DFT results

tungsten diselenide (P63/mmc), keeping the WS2 lattice by r2SCAN+rVV10 => hole effective mass (harmonic mean over directions) 0.779 m_0; vs experimental value: WSe2 (monolayer, P63/mmc): hole mass 0.45 m_e (monolayer, temperature dependence of Shubnikov-de Haas oscillation amplitude)
TiMoN2 (P-3m1) by TPSS => Fermi-surface average of vF 3.628 10⁵ m/s
ordered Zr0.5Hf0.5O2 (C2) by DFT-PBEsol => atomic volume 30.2 Å3/atom
ZnHgSSe (R3m) by Stillinger-Weber (force field) (remark: without LO-TO splitting) => ω_max(Γ) 409 cm-1
stishovite (silicon dioxide) (P42/mnm), at 2.5 GPa by HSE06@PBE => theoretical band gap 7.66 eV; vs experimental value: SiO2 (P42/mnm) at ambient pressure: optical gap 8.75 eV (single crystal, 290 K, optical absorption threshold)
SrFe2TiO6 (R32) by rigid-ion Morse (force field) => atomic volume 11.4 Å3/atom
GeSi11 (Pmm2) by DFT-r2SCAN => theoretical direct band gap 0.882 eV
CoNiSi4 (P4/mmm) by PET-OMAD-S (machine-learned potential) => atomic volume 12.7 Å3/atom
Ag3Cu2In (P-6m2), +3% biaxial strain in the (0001) plane by PW91 => theoretical band gap 0.00 eV
CuIn2Te4 (I-4) by MACE-MPA-0 (machine-learned potential) => formation energy from the elements -0.28 eV atom⁻¹
TiPdGe (P-62m) by DFT-PBE => lattice parameter a 6.647 Å, c 3.729 Å, D_calc 7.923 g/cm³, average distance from each atom to its closest neighbor 2.583 Å; vs experimental value: a = 6.603, c = 3.7 Å (293 K, diffraction)
ruthenium diselenide (Pnnm) by PBE+D3(BJ) => D_calc 7.905 g/cm³, average distance from each atom to its closest neighbor 2.448 Å, lattice parameter a 4.862 Å, b-axis length 5.961 Å, c 3.754 Å, min. NN distance for Ru 2.448 Å; vs experimental value: RuSe2 (pyrite, Pa-3): density 8.25 g/cm³
titanium orthosilicate (Fmmm) by SevenNet-0 (machine-learned potential) (remark: without LO-TO splitting) => ω_max(Γ) 1117 cm-1
57R-SiC (R3m) by MEAM (force field) => atomic volume 10.4 Å3/atom; vs experimental value: SiC (P3m1): volume 10.34 Å³/atom (diffraction)
YInSc2O6 (R32), at 16 GPa by PBEsol0 => theoretical direct band gap 4.620 eV
VTaO4 (Cmc21), on the lattice of ScTaO4 by DFT-PBEsol => largest local magnetic moment (spin contribution) 1.812 Bohr magnetons
ordered InP0.2As0.8 (R3m) by DFT-PBE (remark: doubtful: it includes the strain energy of another functional's geometry) => formation energy from the elements -0.22 eV atom⁻¹
ordered Mg0.5Zn0.5Se (P3m1) by LDA (VWN) => electron band mass 0.11 m_0
LiAu3 (Pm-3m) by DFT-PBE (remark: doubtful) => near-Fermi-level density of states (DOS, window half-width ≈ 0.2 eV) 0.274 states/eV per atom
Th2BiN2 (I4/mmm), at 4 GPa by DFT-r2SCAN => lowest zone-center optical phonon frequency (negative if imaginary) 62.96 cm-1
Sr2InMnO5F (Pmmm) by DFT-r2SCAN (remark: not the ground state) => largest local magnetic moment (spin contribution) 2.861 Bohr magnetons
ScAgTi2O6 (I-42m) by optB88-vdW => formation energy from the elements -2.96 eV atom⁻¹
MnFeNi2 (Pmmm) by AM05 => net magnetic moment μ 0.00 μB per atom
HfZrTiN3 (P3m1), +2% uniaxial strain parallel to [0001] by DFT-PBEsol => atomic volume 10.9 Å3/atom